Simulation summary

compound, symmetry, case, method, remark, result, observed
PNO2F6, C2/m, external pressure of 1 GPa, rVV10, -, lowest zone-centre optic mode frequency (negative when imaginary) 42.44 cm-1, -
FeNi5, P2/m, -, r2SCAN, -, V/N 10.7 Å^3/atom, -
AlAgSiS4, I-4, ε_biax = +0.5% in the (001) plane, r2SCAN, -, lowest zone-centre optic mode frequency (negative when imaginary) 64.66 cm-1; one-third of the trace of the high-frequency dielectric tensor 4.934; orientationally averaged refractive index in the long-wavelength limit 2.221; ne − no -0.021, -
Hf2VIn, P4/mmm, -, r2SCAN, -, D_calc 11.03 g/cm3; average nearest-neighbor distance ⟨dNN⟩ 2.893 Å; lattice parameter a 3.390 Å; c lattice constant 6.847 Å; ⟨d⟩ from the V site to its 8 NNs 2.837 Å, -
ScAlN2, P3m1, -1.6% biaxial strain in the (0001) plane, PBEsol, -, theoretical energy band gap 2.93 eV, -
ZnHgCd2S3Se, Pm, -, MACE-MPA-0 (machine-learned potential), -, E_f -0.54 eV per atom, -
Na2RbCsSeTe, P4mm, -, PET-MAD-S 1.6 (machine-learned potential), -, V/N 35.3 Å^3/atom, -
AgPtW, P4/nmm, "+2.4% biaxial strain in (001), no Poisson relaxation", TM, -, DOS near EF (about ±0.2 eV) 0.409 states/eV per atom; E_strain 27.79 meV per atom; avg. in-plane stress (+ = tension) 11.07 GPa, -
PdSn, P63/mmc, -, HSE06, without LO-TO splitting, highest optical phonon frequency at Γ 183 cm-1, -
ordered CdTe0.25Se0.75, Pm-3m, -, PBEsol, -, E_f -0.39 eV per atom, -
AlIn2P2As, P3m1, ε_biax = -3% in the (0001) plane, PBEsol, -, lowest zone-centre optic mode frequency (negative when imaginary) 45.89 cm-1; lattice thermal conductivity (κxx + κyy + κzz)/3 at 300 K 27.32 W/mK; κL perpendicular to c at 300 K 28.73 W/mK; c-axis lattice thermal conductivity at 300 K 24.51 W/mK; average lattice thermal conductivity of the isotopically pure crystal at 300 K 27.39 W/mK, -
AgYSr2Se4, P2/m, external pressure of 2 GPa, r2SCAN, -, distance from Y to its farthest first-shell neighbor 2.886 Å; ΔV/V -3.413 %, -
ZrWS2Se2, P3m1, -, HSE06, -, theoretical energy band gap 0.00 eV, -
Ni2TiMg, Fm-3m, -, r2SCAN, doubtful: two programs disagree under PBEsol, e-ph coupling constant 0.366, -
AgCuCa10, I4/mmm, ε_biax = -2.4% in the (110) plane, HISS, -, V/N 36.7 Å^3/atom, -
Zn3MgS2Se2, Pm, -, PBEsol, -, maximum phonon frequency at Γ (simulation cell) 366.3 cm-1, -
Cd3In2GaAs3S3, Cm, -, PBEsol, -, theoretical minimum direct band gap 0.197 eV, -
NiLaO2, P4/mmm, ε_biax = -2.4% in the (001) plane, PBEsol, -, strain along the (001) plane normal 1.705 %, -
NbTaSr2F14, Pm, "+1.5% biaxial strain in (001), no Poisson relaxation", r2SCAN, -, average nearest-neighbor distance ⟨dNN⟩ 2.017 Å; shortest Ta nearest-neighbour distance 1.918 Å; distance from Ta to its farthest first-shell neighbor 2.016 Å, -
AgZrRuRh, F-43m, -, HSE06, -, DOS near EF (about ±0.2 eV) 0.802 states/eV per atom; ⟨vF⟩ 4.011 10⁵ m/s; GH 53.21 GPa; VRH Young's modulus 145.3 GPa; stiffness matrix element C11 218.3 GPa; stiffness matrix element C12 160.4 GPa, -
TaSb2, P4/nmm, -, vdW-DF-cx, -, theoretical energy band gap 0.00 eV, "TaSb2 (C2/m): band gap 0 eV (a metal, no gap)"
MgLaAg2Al, I-4m2, -, HSEsol, -, DOS near EF (about ±0.2 eV) 0.597 states/eV per atom, -
Al6NbTi, P4/mmm, -, LDA, -, theoretical energy band gap 0.00 eV, -
ZnBeGe2As4, I-4, -, PBEsol, -, V/N 20.9 Å^3/atom, -
In2B3N5, I-4m2, -, r2SCAN, without LO-TO splitting, highest optical phonon frequency at Γ 1043 cm-1, -
Sc3InBi2O4, Amm2, -, r2SCAN, -, V/N 17.8 Å^3/atom, -
MoZnO4, P21/c, ε_biax = -1% in the (001) plane, PBEsol, -, one-third of the trace of the high-frequency dielectric tensor 2.434; orientationally averaged refractive index in the long-wavelength limit 1.560, -
Cu2MgB2, I4/mmm, -, HSE06, doubtful: it includes the strain energy of another functional's geometry, E_f 0.17 eV per atom, -
Lu3LiAl2, P4/mmm, -, r2SCAN, -, D_calc 7.330 g/cm3; average nearest-neighbor distance ⟨dNN⟩ 3.036 Å; lattice parameter a 3.475 Å; c lattice constant 10.99 Å; mean radius of the first coordination shell around the lutetium site 3.189 Å, -
Zr2Ag3, P4/nmm, +2% biaxial strain in the (100) plane, r2SCAN, -, V/N 19.5 Å^3/atom, -
Ag2Zn3Sr, P6/mmm, -, vdW-DF-cx, -, E_f -0.23 eV per atom, -
B2 RhMn, -, "+2.4% biaxial strain in (110), no Poisson relaxation", r²SCAN+rVV10, -, net magnetic moment μ 2.11 μ_B/atom, -